Simulation summary

With HSE06 hybrid DFT, we obtain for the (110) surface of Rb5Cl4I in I4/mmm (10.1 Å film) a theoretical E_g of 5.08 eV.
With DFT (PBEsol), we obtain for Ga2Zr6P in P-62m a theoretical E_g of 0.00 eV.
Calculations on a (110) film of LaScAgGa (about 13 Å thick, with Al for the outermost Ga) with HSE06 hybrid DFT yield a theoretical E_g of 0.00 eV.
Calculations on a (010) slab of TaHf5C6 in C2/m (thickness t = 4.9 Å) with HSEsol yield a theoretical E_g of 0.00 eV.
Calculations on a (100) slab of AlPt2 in Pnma (thickness t = 5.4 Å) with HSE06 hybrid DFT yield a theoretical E_g of 0.00 eV.
Calculations on La2RhSn4 in Amm2 with HSE12s yield a theoretical E_g of 0.00 eV.
Calculations on a (100) slab of Y2Ge5 in Pmmn (thickness t = 9.7 Å) with HSE06 hybrid DFT yield a theoretical E_g of 0.00 eV.
Calculations on a sheet of In2TeS in R3m (number of layers: 2) with r2SCAN+SOC yield a theoretical E_g of 0.63 eV.
Calculations on InZnAsTe in R3m with HSEsol+SOC yield a theoretical E_g of 0.63 eV.
With HISS, we obtain for a (110) slab of ZrY2As3 in I4/mmm (thickness t = 11.2 Å) a theoretical E_g of 0.00 eV.
Calculations on a (10-10) slab of Al2GaAs3 in P63mc (thickness t = 10.4 Å) with EV93 yield a theoretical E_g of 1.52 eV.
With r2SCAN+SOC, we obtain for InCaSrN in Cmcm a theoretical E_g of 0.00 eV.
Calculations on a (100) film of TiGeO4 (ca. 9 Å thick, in the ordered crystal's own setting, outermost Ti sites occupied by Hf) with HSE06 hybrid DFT yield a theoretical E_g of 4.10 eV.
With HSE06 hybrid DFT, we obtain for the (010) surface of AuAgSn2 in P21/m (6.5 Å film) a theoretical E_g of 0.00 eV.
Calculations on a (110) film of GaZn2Y3 (approx. thickness 8 Å, Sn instead of the outermost Ga) with HSE06 hybrid DFT yield a theoretical E_g of 0.00 eV.
With HSE06 hybrid DFT, we obtain for indium vanadate-V a theoretical E_g of 3.11 eV.
With r2SCAN meta-GGA, we obtain for ZrNb3Ru in R3m a theoretical E_g of 0.00 eV.
With HSE06 hybrid DFT, we obtain for a (11-20) slab of ZnRbP in P63/mmc (thickness t = 4.1 Å) a theoretical E_g of 1.80 eV.
Calculations on a (010) slab of strontium disulfide (SrS2) in C2/c (thickness t = 6.7 Å) with r2SCAN+rVV10 yield a theoretical E_g of 1.47 eV. In experiments on SrS2 (C2/c), the band gap is 2.47 eV (nanostructure, diffuse reflectance).
Calculations on RbNaZnS2 in C2/c with r2SCAN+SOC yield a theoretical E_g of 2.89 eV.
With DFT-LDA, we obtain for a (100) film of SrMgPd (about 8 Å thick, with Si for the outermost Pd) a theoretical E_g of 0.00 eV.
With r2SCAN meta-GGA, we obtain for a (010) slab of Ga3In2As3Sb2 in Cm (thickness t = 6.4 Å) a theoretical E_g of 0.48 eV.
Calculations on Ta3Te4 in P63/m with r2SCAN meta-GGA yield a theoretical E_g of 0.00 eV.
With HSE06 hybrid DFT, we obtain for a (100) film of CuRuCaSi2 (approx. thickness 8 Å, La instead of the outermost Ca) a theoretical E_g of 0.00 eV.